DFT results

We ran GGA-PBEsol on In2GaAlS6 (P-6m2) and found that its elastic modulus C33 is 152.2 GPa, its elastic modulus C44 is 40.19 GPa, its ν (Hill average) is 0.339, its aggregate compressional wave velocity V_P is 5.426 km s⁻¹, its speed of sound (shear waves, polycrystal) is 2.681 km s⁻¹ and its Debye temperature (elastic) is 326.6 K.

When InAl3Sb4 (#38) (on the lattice of GaAl3Sb4) is calculated with GGA-PBEsol, the mean nearest-neighbour distance is 2.645 Å and the average distance from the In site to its 4 nearest neighbors is 2.743 Å.

We ran r2SCAN meta-GGA on TaRuSi (#46) (+2% biaxial strain in the (001) plane, other dimensions held) and found that its theoretical band gap E_g is 0.00 eV. In the lab, unstrained TaRuSi (Ima2) shows a band gap of 0 eV (a metal, no gap).

When an ultrathin sheet of molybdenum(IV) selenide (MoSe2) (+1% uniaxial strain in its plane, at right angles to a shortest lattice vector) is calculated with Stillinger-Weber (force field), the lowest Γ-point phonon frequency excluding acoustic modes (imaginary reported as negative) is 166.5 cm-1.

When CaMg2AsBi (#156) is calculated with r2SCAN meta-GGA, the reciprocal of the direction-averaged inverse hole effective mass is 0.230 m0.

We ran GGA-PBE on ScAlN2 (#156) (on the lattice of GaAlN2) and found that its lowest Γ-point phonon frequency excluding acoustic modes (imaginary reported as negative) is 179.1 cm-1, its mean clamped-ion dielectric constant is 5.825, its static refractive index n(0) averaged over directions is 2.413 and its birefringence Δn (n_e − n_o) is -0.035.

When Zr3TaAl2C2 (P3m1) (-0.75% uniaxial strain along [0001]) is calculated with r2SCAN meta-GGA, the a is 3.258 Å, the c lattice constant is 14.30 Å, the theoretical density is 6.731 g/cm3, the mean nearest-neighbour distance is 2.430 Å, the min. C–1NN distance is 2.206 Å and the distance from carbon to the furthest atom in its first coordination sphere is 2.300 Å.

We ran GGA-PBE on Y3CoAu5 (R-3) and found that its largest on-site spin moment is 1.650 μ_B.